At the SCAN level, Ga2Al2BSb5 (#160) shows a DOS within ~0.2 eV of EF of 0.031 states/eV per atom. According to r2SCAN-L, BaFePtO6 (#163) (in the ferromagnetic phase) has a magnetic moment per atom of 0.2 μ_B/atom. According to r2SCAN-L, PdNi2B (#63) has a DOS within ~0.2 eV of EF of 0.623 states/eV per atom. At the r²SCAN level, SnSi2 (#53) (+1% [010] uniaxial strain) shows a DOS within ~0.4 eV of EF of 0.110 states/eV per atom, an elastic strain energy of 0.673 meV/atom and a uniaxial stress (tension positive) of 0.990 GPa. At the GGA-PBEsol level, Mn3Co2PtNi2 (#42) (remark: doubtful) shows a volume of 11 Å³/atom. According to DD-RSH-CAM, BiGaO3 (#167) has a calculated minimum vertical band gap of 4.038 eV. According to GGA-PBEsol, Co3Ga2 (#123) (remark: doubtful) has a magnetic moment per atom of 0.4 μ_B/atom. According to AM05, HgMg2Te3 (#44) has a hole conductivity effective mass (directional harmonic mean) of 0.289 m_e, a Hill shear modulus of 12.67 GPa, a Young's modulus E in the Hill approximation of 34.13 GPa, a Voigt-Reuss-Hill Poisson ratio ν_VRH of 0.346 and a polycrystalline P-wave velocity of 3.284 km s⁻¹. At the GGA-PBEsol level, Pt2Mg3 (#164) shows a lowest ω_opt(Γ) (< 0 if imaginary) of 88.72 cm-1. At the r²SCAN level, RhCo6 (#12) (ε_biax = +1% in the (001) plane) shows a maximum distance from Co to its first-shell neighbors of 2.582 Å and a strain along the (001) plane normal of -0.612 %. According to r²SCAN, α-TiPd (+1% [001] uniaxial strain) has a lattice parameter along the a axis of 4.540 Å, a b lattice parameter of 2.774 Å, a cell length c of 4.924 Å, a density of 8.264 g/cc, a mean nearest-neighbour (NN) spacing of 2.714 Å and a d_min(Ti–first shell) of 2.714 Å. Experiment gives TiPd (Pmma) a = 4.55 Å (powder, X-ray diffraction, on the paper's own axes). At the PBEsol+DMFT level, Rh4NiCu (P3m1) (-2.4% uniaxial strain along [0001]) shows a calculated E_gap of 0.0 eV.